Simulation summary

Compound & Space group & System & Theory & Remark & Result & experiment \\
\hline
MnPtBe2 & Fm-3m & - & r2SCAN & - & formation energy from the elements -0.57 eV atom⁻¹ & - \\
PuSi & Pnma, #62 & - & r2SCAN & - & bulk modulus 79 GPa & - \\
Lu$_2$CdS$_4$ thiospinel & - & - & r2SCAN+rVV10 & - & V/N 23.9 Å³ per atom & volume = 23.41 Å³/atom (diffraction) \\
ThZr$_3$N & Pmn2$_1$, #31 & - & r2SCAN & - & crystal elongation from the Wulff construction 1.07; equilibrium crystal shape (ECS) flatness 1.209; fractional area of the dominant set of symmetry-equivalent faces on the Wulff polyhedron 26 %; area-averaged γ of the equilibrium crystal shape (ECS) 1.54 J/m2; formation energy E$_f$ of 5 nm NPs -0.447 eV atom⁻¹; sphericity of the equilibrium crystal shape 0.94 & - \\
theta-CuGa$_2$ (001) & - & - & r2SCAN & - & surface energy 1.14 J/m2 & - \\
HfSe2Cl2 & C2/m & - & HSE06+D3 & - & theoretical E$_g$^dir 1.57 eV; theoretical band gap with SOC 1.42 eV; mass per unit volume 5.78 g cm⁻³; energy relative to competing phases 27 meV per atom & - \\
Ag$_2$BeSiS$_4$ & I$\bar{4}$, #82 & - & HSE06 & - & theoretical E$_g$^dir 3.53 eV; mass per unit volume 4.12 g cm⁻³; energy relative to competing phases 0 meV per atom & - \\
Y$_8$Al$_7$CrO$_{24}$ & P$\bar{1}$, #2 & - & r2SCAN0 & - & V/N 10.1 Å³ per atom & - \\
ThHf$_2$N$_4$ & Cmcm, #63 & - & r2SCANh & - & V/N 13.2 Å³ per atom & - \\
Hf2Te & C2/m & - & PBEsol & - & formation energy from the elements -0.54 eV atom⁻¹ & - \\
Hg$_2$Cd$_2$ZnSe$_5$ & I$\bar{4}$m2, #119 & - & G0W0 with spin-orbit coupling & - & theoretical E$_{gap}$ 0.63 eV & - \\
marcasite FeTe$_2$ & - & copper substitutional on iron ($\mathrm{Cu_{Fe}}$) & the study of a defect (r2SCAN, against HSE06's band edges) & - & defect formation energy at mid-gap under the most favorable growth conditions 0.84 eV & - \\
Ce$_2$Ni$_5$Cu$_5$ & Pmmm, #47 & - & r2SCAN & - & mass per unit volume 8.69 g cm⁻³; energy relative to competing phases 25 meV per atom; E$_{coh}$ per atom 4.43 eV atom⁻¹; N(E$_F$) 0.96 per eV per atom & - \\
MgCrO$_4$ & Cmcm, #63 & - & r2SCAN & - & V/N 12.1 Å³ per atom & volume = 11.78 Å³/atom (diffraction) \\
palmierite-type Ba$_3$(PO$_4$)$_2$ & - & - & the study of doping limits (r2SCAN, against HSE06's band edges) & - & n-type pinning energy below the CBM 1.72 eV; p-type pinning level E$_{pin}$ − E$_{VBM}$ 0.81 eV & - \\
Pd$_{17}$In$_4$Se$_4$ (110) & I4/m, #87 & - & r2SCAN & - & workfunction 4.82 eV & - \\
BaBiO$_3$ & Pm$\bar{3}$m, #221 & - & r2SCAN+rVV10 & - & magnetic moment per atom 0.00 Bohr magnetons per atom & - \\
ScInTe$_3$ & Cmc2$_1$, #36 & - & vdW-DF-cx & - & formation energy from the elements -0.72 eV atom⁻¹ & - \\
Li$_4$CdO$_3$ (10$\bar{1}$7) & R$\bar{3}$m, #166 & - & r2SCAN & - & surface energy 0.83 J/m2 & - \\
wurtzite BeO & - & - & HSE06 with spin-orbit coupling where it matters, at 300 K & - & density of states effective mass for electrons m$_{de}$ with the HSE06 hybrid functional 0.59 m₀ & - \\
Mg$_2$Ag$_5$Sn & Pbam, #55 & neutral magnesium vacancy defect ($\mathrm{Vac_{Mg}}$), Mg-rich & r2SCAN & - & ΔE$_f$ 1.18 eV & - \\
SrBi5O9 & P1 & - & r2SCAN+rVV10 & - & bulk modulus 56 GPa & - \\
α-Mg$_3$Sb$_2$ & - & neutral magnesium vacancy defect ($\mathrm{Vac_{Mg}}$) & r2SCAN+rVV10 & - & change in total cell magnetization due to one vacancy 0.00 Bohr magnetons & - \\
Cu$_4$Hg$_8$Ga$_3$NbS$_{16}$ & I$\bar{4}$, #82 & - & r2SCAN & - & magnetic moment per atom 0.00 Bohr magnetons per atom & - \\
Cu$_2$ZnSnTe$_2$Se$_2$ & C2, #5 & - & r2SCAN & - & formation energy from the elements -0.35 eV atom⁻¹ & - \\
Sc$_5$As$_4$Te & Immm, #71 & - & r2SCAN & - & surface energy of the most stable facet and termination 0.59 J/m2; WF of the most easily formed facet in its most stable termination 3.79 eV & - \\
YZnAl & P63/mmc & - & r2SCAN & - & formation energy from the elements -0.51 eV atom⁻¹ & - \\
V$_{64}$ZnAl$_{31}$C$_{32}$ & P$\bar{6}$m2, #187 & - & r2SCAN & - & formation energy from the elements -0.58 eV atom⁻¹ & - \\
PrTa$_2$N$_4$ & Cmcm, #63 & - & r2SCAN & 4f moments left out & magnetic moment per atom 0.00 Bohr magnetons per atom & - \\
LaNi$_2$B$_2$ & I4/mmm, #139 & - & r2SCAN & - & V/N 13.5 Å³ per atom & - \\
Hf$_2$TaC$_3$ & Pnma, #62 & - & r2SCAN & - & V/N 11.9 Å³ per atom & - \\
InAlP$_2$ & P$\bar{4}$m2, #115 & germanium substitutional on phosphorus ($\mathrm{Ge_{P}}$) & the study of a defect (r2SCAN, along one configuration coordinate) & - & full width at half maximum of the defect emission at 300 K 0.28 eV; HR factor of the defect 8.5 & - \\